Calculated properties

Task: estimate the PET-MAD-S 1.6 (machine-learned potential) result for PbHg2SnS4 in Pmmm.
Answer: enthalpy of formation -0.32 eV atom⁻¹

Task: estimate the PBEsol result for Pb3Cd3S2Se4 in P-3m1.
Answer: GH 29.19 GPa, Hill-averaged Young's modulus 76.16 GPa, c11 100.8 GPa, c12 44.02 GPa, c13 49.98 GPa and c33 94.78 GPa

Task: estimate the PET-OMAD-S (machine-learned potential) result for platinum in R-3m.
Answer: atomic volume 15.1 Å³ per atom
In experiments on Pt (Fm-3m), the volume is 15.09 Å³/atom (diffraction).

Q: What does PET-OMat-S (machine-learned potential) give for ScHfAu4 in C2/m?
A: The atomic volume is 18.7 Å³ per atom.